First-principles data

- NiSe2 (space group P-3m1): HSE06+D3(BJ) average volume per atom 16.8 Å^3/atom; vs measured: NiSe2 (Pa-3): volume = 17.67 Å³/atom (diffraction)
- TaPtAl (space group I4mm): r2SCAN+D3(BJ) average volume per atom 15.3 Å^3/atom
- ordered Mg0.4Cd0.6Se (space group No. 119), (001)-plane biaxial strain: -0.5%: PBEsol+D3 average volume per atom 26.8 Å^3/atom
- Mg5SrAs4 (space group No. 164): rMS-RPBEl average volume per atom 23.8 Å^3/atom